At the PET-OMat-S (machine-learned potential) level, MgCaNH (C2) shows a transverse speed of sound in a polycrystal of 4.537 km/s and an elastic Debye temperature of 628.6 K.

According to PBEsol, Al (aluminum) (Fm-3m) has a transverse speed of sound in a polycrystal of 3.317 km/s and an elastic Debye temperature of 438.5 K. As measured, Al (Fm-3m) has a transverse speed of sound of 3.04 km/s (polycrystal, 295 K) and a Debye temperature of 375 K.

At the PBEsol level, GeCO4 (F-43m) (remark: doubtful: two programs disagree under PBEsol) shows a transverse speed of sound in a polycrystal of 3.221 km/s and an elastic Debye temperature of 441.3 K.

According to SevenNet-l3i5 (machine-learned potential), Al2GaScO6 (R32) (ordered R32 structure with 75% unlike-atom pairs) has a transverse speed of sound in a polycrystal of 4.657 km/s and an elastic Debye temperature of 722.2 K.

According to PET-OMAD-S (machine-learned potential), Ge (P43212) has a transverse speed of sound in a polycrystal of 2.425 km/s and an elastic Debye temperature of 293.7 K. In experiments on Ge (Fd-3m), the transverse speed of sound is 3.1 km/s (293 K). In experiments on Ge (diamond cubic, Fd-3m), the Debye temperature is 378 K (calorimetric, from low-temperature heat capacity).

At the bond-order (force field) level, 2H-gallium arsenide shows a transverse speed of sound in a polycrystal of 2.780 km/s and an elastic Debye temperature of 325.2 K. When GaAs (F-43m) is measured, the transverse speed of sound is 3.35 km/s (single crystal, 300 K, piezoelectrically active shear mode) and the Debye temperature is 345 K.

According to r2SCAN, Si (silicon) (Ia-3) has a transverse speed of sound in a polycrystal of 5.518 km/s and an elastic Debye temperature of 686.0 K. Experimentally, it has a Debye temperature of 517 K (polycrystal, calorimetric, low-temperature heat capacity). Experimentally, Si (cubic, Fd-3m) has a transverse speed of sound of 5.344 km/s (0 K).

At the PET-OMAD-S (machine-learned potential) level, Cs2AgInBr3Cl3 (Cmmm) shows a transverse speed of sound in a polycrystal of 1.527 km/s and an elastic Debye temperature of 161.9 K.

At the MACE-MPA-0+D3(BJ) (machine-learned potential) level, ScInN2 (Imma) shows a transverse speed of sound in a polycrystal of 4.269 km/s and an elastic Debye temperature of 617.7 K.

According to PBE, NbW2 (Fmmm) has a transverse speed of sound in a polycrystal of 2.677 km/s and an elastic Debye temperature of 349.1 K.

At the PBEsol level, ordered Sn0.125Si0.875 (Pmm2) shows a transverse speed of sound in a polycrystal of 4.203 km/s and an elastic Debye temperature of 498.4 K.

According to PBEsol, PdNi (P-6m2) has a transverse speed of sound in a polycrystal of 2.429 km/s and an elastic Debye temperature of 348.4 K.

At the PBEsol level, W2MoTa (Pmmm) shows a transverse speed of sound in a polycrystal of 2.788 km/s and an elastic Debye temperature of 368.1 K.

According to LAK, Al3PAs2 (I-4m2) has a transverse speed of sound in a polycrystal of 3.972 km/s and an elastic Debye temperature of 463.6 K.

At the PBE level, SnGe (F-43m) shows a transverse speed of sound in a polycrystal of 2.332 km/s and an elastic Debye temperature of 248.1 K.